Na6ZnGa2 (C2/m)
functional: RPBE
remark: doubtful: it includes the strain energy of another functional's geometry
formation energy: -0.01 eV per atom

hexagonal cadmium telluride, neutral cadmium monovacancy (V_Cd), Te-rich limit, 36-atom supercell
functional: SevenNet-0 (machine-learned potential)
formation energy E_f: 0.52 eV

Ga2AlPAs2 (I-4m2), biaxially strained by +2% in the ordered crystal's own (001) plane
functional: DFT (r2SCAN)
theoretical max. energy gap near E_F: 1.311 eV
theoretical energy gap between occupied and unoccupied states: 1.311 eV

chalcopyrite copper aluminum disulfide
functional: PET-OMAD-S (machine-learned potential)
volume: 18.0 Å3/atom
experiment: volume 18.57 Å³/atom (diffraction)

TiAl2(010) surface (Cmmm), 18.1 Å thick
functional: DFT-PBEsol
surface energy σ: 1.74 J/m^2

Ga2Al3P3As2(010) surface (Cm), 7.8 Å thick
functional: DFT-PBEsol
EA: 4.32 eV

D022 vanadium trialuminide(100) surface, 5.7 Å thick
functional: PET-OMat-S (machine-learned potential)
surface energy σ: 1.84 J/m^2

Pb3Si2C (I-4m2)
functional: DFT (LDA)
volume: 25.0 Å3/atom

CSi5 (P-6m2), neutral carbon monovacancy (V_C), supercell of 36 atoms
functional: DFT-PBEsol
remark: doubtful: a label or description may not fit the structure that was computed
density of states N(E) averaged over approximately E_F ± 0.4 eV: 0.225 states/eV per atom

Ni4As3Se5 (R3), Mg substituting for Ni (next to 3 As and 3 Se), 1 in 8
functional: DFT-PBE
remark: doubtful: it includes the strain energy of another functional's geometry
substitution energy E_sub: -0.11 eV

β-lead(II) oxide (Pbcm), nanosheet, number of layers: 3
functional: DFT (LDA)
m_e*: 0.32 m0

Rb2PdTe2(100) surface (Immm), 5.9 Å thick
functional: SevenNet-l3i5 (machine-learned potential)
surface energy σ: 0.34 J/m^2

MgZn3S4 (P3m1), neutral sulfur monovacancy (V_S) (site 1 of 4), supercell of 32 atoms
functional: DFT-PBEsol
theoretical max. energy gap near E_F: 1.786 eV
theoretical energy gap between occupied and unoccupied states: 1.786 eV
experiment: Zn0.75Mg0.25S (alloy, P63mc): band gap 3.95 eV (film, 300 K, optical transmission)

HfC, (001) film, about 12 Å thick, with Nb for the outermost Hf
functional: DFT-PBE
density of states N(E) averaged over approximately E_F ± 0.2 eV: 0.175 states/eV per atom

B2NP(11-20) surface (R3m), 5.8 Å thick
functional: DFT-PBEsol
EA: 4.27 eV

TiSiO4 (Cmmm)
functional: DFT (r2SCAN)
frequency of the highest optical mode at Γ in the computed cell: 874.4 cm^-1